fcc columbium | PBEsol | cell volume per atom 18.3 A^3/atom; vs lab value: Nb (Im-3m): volume 18.07 Å³/atom (diffraction)